| compound | symmetry | case | measured | method | remark | result |
|---|---|---|---|---|---|---|
| SnSi2N4 | P2_1/m, monoclinic | - | - | PET-OMAD-S (machine-learned potential) | - | Debye characteristic temperature from elastic data 542.9 K |
| SrCa | P4/mmm | (110) surface, 11.5 Å film | - | GGA-PBE | - | E_surf 0.39 J m⁻² |
| ordered Hf0.5Ti0.25Zr0.25Se1.75Te0.25 | - | 2D sheet | - | GGA-PBE | - | computed energy band gap 0.00 eV |
| ordered CdSe0.5Te0.5 | P3m1, trigonal | (11-20) facet, 8.9 Å thin film | - | HSE06@PBE | - | computed smallest direct gap 2.253 eV |
| Ge3C | P-4m2, tetragonal | - | - | DFT-LDA | - | computed energy band gap 0.00 eV |
| ordered GaTe0.5Se0.5 | R3m, rhombohedral | Bi on the Se site (BiSe), (0001) biaxial strain ε∥ = -1.2% (ordered-cell indexing), 1 of 7 sublattice sites | - | PET-OMat-S+D3(BJ) (machine-learned potential) | - | substitution energy E_sub 1.51 eV |
| ordered MgGe0.5Si0.5O3 | R3, rhombohedral | neutral Mg on the Ge site (MgGe), 40-atom supercell | - | mBJ | - | cell spin magnetic moment 2 μB; largest on-site spin moment 0.258 μB |
| BiSbSe3 | R3m, rhombohedral | 2D sheet, 2 monolayers | - | HSE | doubtful | ionization energy 5.71 eV |
| TaW | C2/m, monoclinic | - | - | GGA-PBEsol | - | volume per atom 16.6 A^3/atom |
| Zn2InAl3O8 | P1 | - | - | HSE06@PBE | - | computed width of the largest electronic gap close to EF 3.980 eV; computed electronic gap between occupied and empty levels 3.980 eV |
| Sn5SiGe6 | P31m, trigonal | - | - | r²SCAN | - | volume per atom 27.3 A^3/atom |
| half-Heusler TiPtSn | - | neutral vacancy on the Pt sublattice (VPt), pure-element reservoirs, 24-atom supercell | - | GGA-PBE | - | E_f 3.47 eV |
| ordered Na0.5Li0.5Se0.5S0.5 | P3m1, trigonal | - | - | PBE+D3(BJ) | doubtful: it includes the strain energy of another functional's geometry | ΔEf -0.90 eV atom⁻¹ |
| SnPtS2Se2 | P3m1 | N substituting for S (next to 3 Pt), 1 in 8 | - | PET-OMat-S+D3(BJ) (machine-learned potential) | - | substitution energy E_sub 3.57 eV |
| ordered MoS0.5Se1.5 | P3m1, trigonal | neutral vacancy on the S sublattice (VS), 24-atom supercell | - | PBE+D3(BJ) | - | computed electronic gap between occupied and empty levels 0.087 eV |
| hexagonal close-packed Li | - | (0001) facet, 12.7 Å thin film | - | GGA-PBEsol | - | electronic density of states near the Fermi level (within about 0.2 eV) 0.521 states/eV per atom |
| Li2HCl | R-3m, rhombohedral | (10-10) facet, 6.7 Å thin film | - | PBE+D3(BJ) | - | electron affinity 1.32 eV |
| GeSb2Te4 | R3m, rhombohedral | - | - | HSE | - | computed energy band gap 0.33 eV |
| ordered W0.25Mo0.75S2 | Imm2, orthorhombic | Bi on the Mo site (BiMo) (site 1 of 2), 1 out of 6 | - | SevenNet-0+D3(BJ) (machine-learned potential) | - | substitution energy E_sub 4.51 eV |
| Nb2WVO8 | Cmm2, orthorhombic | (010) facet, 6.8 Å thin film | - | HSE03 | not the ground state | largest on-site spin moment 1.665 μB |
| In2SeS | P-3m1 | sheet, 3 layers | - | PBE+D3(BJ) | doubtful | ionization energy 5.64 eV |
| TiNb2MoN4 | P-6m2, hexagonal | (11-20) facet, 7.3 Å thin film | - | GGA-PBE | - | electronic density of states near the Fermi level (within about 0.2 eV) 0.697 states/eV per atom |
| V2RuCoGe2 | Pmn21 | - | - | GGA-PBEsol | - | electronic density of states near the Fermi level (within about 0.4 eV) 1.002 states/eV per atom |
| Si3GeC2 | Cc | (010) surface, 10.1 Å film | - | PBE+D3(BJ) | - | ionization energy 4.90 eV |
| hexagonal La2O3 | P-3m1, trigonal | - | band gap 5.4 eV (single crystal, optical absorption edge) | HSE03 | - | computed energy band gap 5.10 eV |
| Cs2PbO3 | Cmc21 | Sn substituting for Pb, 1 in 6 | - | GGA-PBEsol | - | lattice parameter a 11.29 Å; lattice parameter b 7.723 Å; c-axis length 6.043 Å; average distance from the impurity site to the 5 nearest atoms 2.066 Å; change in cell volume per atom -0.921 % |
| TiMo3S4Se4 | Pmm2, orthorhombic | neutral vacancy on the Mo sublattice (VMo) (site 1 of 3), pure-element reservoirs, 24-atom supercell | - | DFT-LDA | doubtful: it includes the strain energy of another functional's geometry | E_f 2.93 eV |
| rhombohedral Sb2Te3 | R-3m | Cd substituting for Sb, 1 in 14 | - | r²SCAN+D3(BJ) | - | lattice parameter a 4.262 Å; c-axis length 31.11 Å; average distance from the impurity site to the 6 nearest atoms 3.056 Å; change in cell volume per atom -1.283 % |
| B2 ZrOs | - | (110) facet, 13.9 Å thin film | - | DFT-LDA | - | WF 4.54 eV |
| HfS3 | P21/m | - | HfS3 (monoclinic ZrSe3-type, P21/m): smallest direct gap 2.3 eV (nanostructure, UV-vis-NIR absorption) | PBE0@PBE | - | computed smallest direct gap 2.743 eV |
| YPtGa3 | I-4m2, tetragonal | neutral vacancy on the Pt sublattice (VPt), 25-atom supercell | - | r²SCAN | - | average nearest-neighbor outward relaxation at the defect site -0.137 Å; maximum displacement of a host atom from its unrelaxed position 0.146 Å |
| ordered Ga0.5Al0.5Sb | Cm, monoclinic | - | - | GGA-PBE | - | lowest zone-centre optic mode frequency (negative when imaginary) 44.82 cm^-1 |